Calculated properties

Ba1 F8 In2 [C2/m]; r²SCAN; static dielectric constant: 9.1
Bi2Te3 [R3m]; r²SCAN and r²SCAN+rVV10; static dielectric constant: 40.6 [measured: Bi2Te3 (phase not stated): static permittivity = 290 (in the basal plane, 15 K)]
V2O5 [C2/m]; r²SCAN; static dielectric constant: 16.1 [measured: V2O5 (Pmmn): static permittivity = 13.84]
TbCrO3 [Pnma]; r²SCAN+U and HSE06; static dielectric constant: 15.6
In1 Nb1 O8 Te2 [Pca21]; r²SCAN; static dielectric constant: 36.2
Hf1 Ni4 Sb4 Zr2 [I-42m]; r²SCAN; static dielectric constant: 21.6
GaSe [C2/m]; r²SCAN and r²SCAN+rVV10; static dielectric constant: 9.4 [measured: GaSe (phase not stated): static permittivity = 10.6 (in the basal plane)]
Ag1 F4 Pd1 [C2/m]; r²SCAN and HSE06; static dielectric constant: 6.6
Na2Mg(SO3)2·2H2O [P-1]; r²SCAN and r²SCAN+rVV10; static dielectric constant: 5.0
As1 N1 Sr3 [Imma]; r²SCAN and r²SCAN+rVV10; static dielectric constant: 27.0
La1 O6 Ta1 Ti1 [Pna21]; r²SCAN; static dielectric constant: 72.3 [measured: La1 O6 Ta1 Ti1 (aeschynite, Pnma): static permittivity = 24.4 (ceramic, at microwave frequency)]
Ag1 Ga1 O1 S1 [P21/c]; r²SCAN (remark: has imaginary modes); static dielectric constant: 9.6
Ag1 Mn1 O4 V1 [Pnma]; r²SCAN+U and HSE06; static dielectric constant: 15.4
Mg4 Mo2 O9 [C2/c]; r²SCAN+U and HSE06; static dielectric constant: 14.3
afwillite (Ca3Si2O6(OH)2·2H2O); r²SCAN; static dielectric constant: 8.0
Ag2 Ge1 S1 Te2 [Cmc21]; r²SCAN and r²SCAN+rVV10; static dielectric constant: 15.4
Ba1 Mg1 Mn1 Te3 [Cmcm]; r²SCAN+rVV10 and PBEsol+U; static dielectric constant: 15.3
ZnMo2O7 [P21]; r²SCAN; static dielectric constant: 8.2
HgCd2S3 [Cmc21]; r²SCAN and r²SCAN+rVV10; static dielectric constant: 11.4
fenaksite (KNaFeSi4O10); r²SCAN+U and HSE06; static dielectric constant: 6.0
Mg1 O6 Sc2 Sn1 [R3]; r²SCAN; static dielectric constant: 14.0
As2 K2 S6 Sn1 [P-3]; r²SCAN and r²SCAN+rVV10; static dielectric constant: 10.3
B5 Cu1 O10 Tm1 [Ibam]; r²SCAN and HSE06; static dielectric constant: 6.9
Al1 Cu1 S1 Te1 [Cc]; r²SCAN; static dielectric constant: 9.5
Ag1 In1 La2 S5 [Cmc21]; r²SCAN; static dielectric constant: 22.3
y-yttrium disilicate; r²SCAN; static dielectric constant: 12.3
Ni1 O6 Rh1 Te1 [P42nm]; PBEsol+U; static dielectric constant: 18.4
ZnN2H4Te [P21]; r²SCAN and r²SCAN+rVV10; static dielectric constant: 6.1
MnZrSe3 [P21/m]; r²SCAN+rVV10 and PBEsol+U; static dielectric constant: 39.8
cubic spinel zinc germanate; r²SCAN; static dielectric constant: 11.9 [measured: Zn2GeO4 (R-3): static permittivity = 7.02 (polycrystal, infrared dispersion analysis)]
Cs2LiInCl6 [R-3m]; r²SCAN and r²SCAN+rVV10; static dielectric constant: 7.6
Mg5TeSe4 [P3m1]; r²SCAN and r²SCAN+rVV10; static dielectric constant: 6.9